Simulation summary

Task: estimate the r2SCAN+rVV10 result for NbMo2Se2Te4 [P-6m2] (remark: without LO-TO splitting).
Answer: highest optical phonon frequency at Γ 291 1/cm

Q: What does PET-OMAD-S (machine-learned potential) give for ordered TaTiGe0.5Si0.5 [P4mm] (shear strain of +0.75% between the [110] and [001] directions)?
A: The strain-induced change in total energy is 0.157 meV per atom and the tangential stress is 0.424 GPa.

Q: What does r2SCAN meta-GGA give for Au1 O3 V1 [Cm]?
A: The atomic volume is 16 Å^3/atom.

Task: estimate the r2SCAN meta-GGA result for Mo4 N3 [Cmmm].
Answer: D_calc 9.272 g/cm³, average nearest-neighbor distance ⟨dNN⟩ 2.147 angstrom, lattice parameter a 6.072 angstrom, length of lattice vector b 8.489 angstrom, lattice constant c 2.959 angstrom and average first-shell bond length around the Mo site 2.179 angstrom

Q: What does r2SCAN meta-GGA give for Cu3 Ir1 Ti4 [P4mm] (remark: without LO-TO splitting)?
A: The highest optical phonon frequency at Γ is 305 1/cm.

Task: estimate the r2SCAN meta-GGA result for Cr2 Pt3 [I4/mmm] (lattice fixed to that of V2Pt3) (remark: doubtful; without LO-TO splitting).
Answer: highest optical phonon frequency at Γ 272 1/cm

Q: What does MACE-MPA-0 (machine-learned potential) give for Ru3 W5 [P4/mmm]?
A: The atomic volume is 15 Å^3/atom.

Task: estimate the HSE06+D3 result for MgTe [R-3m] (+2% uniaxial strain along [11-20]) (remark: without LO-TO splitting).
Answer: highest optical phonon frequency at Γ 257 1/cm

Task: estimate the PET-OMat-S (machine-learned potential) result for Nb2 Rh1 V1 [P4/mmm] (remark: without LO-TO splitting).
Answer: highest optical phonon frequency at Γ 276 1/cm

Q: What does EAM (force field) give for Ta2 W1 [P-1]?
A: The lowest optical phonon frequency at Γ (imaginary shown as negative) is 78.60 1/cm.

Q: What does DFT (PBEsol) give for B1 Rh3 Zr1 [Pm-3m]?
A: The atomic volume is 14 Å^3/atom.

Task: estimate the r2SCAN meta-GGA result for In3 N2 P1 [P3m1] ([11-20] axis strained uniaxially by +2%).
Answer: atomic volume 19 Å^3/atom

Q: What does DFT (PBEsol) give for Hg1 V3 [Pm-3n]?
A: The c44 is 33.44 GPa, the largest on-site spin moment is 0.332 μB, the Voigt-Reuss-Hill Poisson ratio ν_VRH is 0.367, the polycrystalline longitudinal sound velocity is 4.981 km s⁻¹, the transverse wave speed cT in a polycrystalline solid is 2.284 km s⁻¹ and the θD from elastic constants is 314.3 K.

Task: estimate the DFT (PBEsol) result for Ca1 Pb1 Pd2 [Immm].
Answer: atomic volume 19 Å^3/atom

Q: What does EAM (force field) give for Ta2CuAl3 [R-3m] (remark: doubtful: it relaxed to a cell whose proportions differ from the given one's by over 8%; without LO-TO splitting)?
A: The highest optical phonon frequency at Γ is 443 1/cm.

Task: estimate the MACE-MPA-0 (machine-learned potential) result for Zr6CoSe2 [P-62m] (remark: without LO-TO splitting).
Answer: highest optical phonon frequency at Γ 205 1/cm

Q: What does DFT (PBEsol) give for Ce1 In6 La1 Pt2 [Amm2]?
A: The D_calc is 9.499 g/cm³, the average nearest-neighbor distance ⟨dNN⟩ is 2.788 angstrom, the lattice parameter a is 6.218 angstrom, the length of lattice vector b is 6.215 angstrom, the lattice constant c is 12.29 angstrom and the mean separation ⟨d⟩ between lanthanum and its 12 closest neighbors is 3.427 angstrom.

Q: What does rVV10 give for Au1 Cd1 I3 [C2/m] (remark: without LO-TO splitting)?
A: The highest optical phonon frequency at Γ is 134 1/cm.

Task: estimate the r2SCAN meta-GGA result for Mg1 Rh1 Zn1 [P-62m].
Answer: density of electronic states g(E) within roughly 0.2 eV on either side of the Fermi level 0.338 states/eV per atom

Q: What does PET-OMAD-S (machine-learned potential) give for Ag1 Pt1 W6 [Pm-3]?
A: The B0 is 286 GPa.

Task: estimate the DFT (PBEsol) result for B2 YZn.
Answer: atomic volume 22 Å^3/atom
Measurements on YZn (Pm-3m) find a volume of 22.90 Å³/atom (diffraction).

Q: What does HSE06 hybrid DFT give for Ba3 Cd2 Mg1 O6 [C2]?
A: The mean separation ⟨d⟩ between magnesium and its 4 closest neighbors is 1.970 angstrom and the mean separation ⟨d⟩ between cadmium and its 4 closest neighbors is 2.181 angstrom.

Q: What does MACE-MPA-0 (machine-learned potential) give for HfGe2 [Cmcm] (-1.5% biaxial strain in the (010) plane) (remark: without LO-TO splitting)?
A: The highest optical phonon frequency at Γ is 235 1/cm.

Q: What does HSE06 hybrid DFT give for Pb1 S8 Sn3 [R-3]?
A: The D_calc is 4.246 g/cm³, the average nearest-neighbor distance ⟨dNN⟩ is 2.364 angstrom, the lattice parameter a is 9.622 angstrom, the lattice constant c is 12.00 angstrom, the mean separation ⟨d⟩ between lead and its 6 closest neighbors is 2.991 angstrom and the mean separation ⟨d⟩ between tin and its 6 closest neighbors is 2.934 angstrom.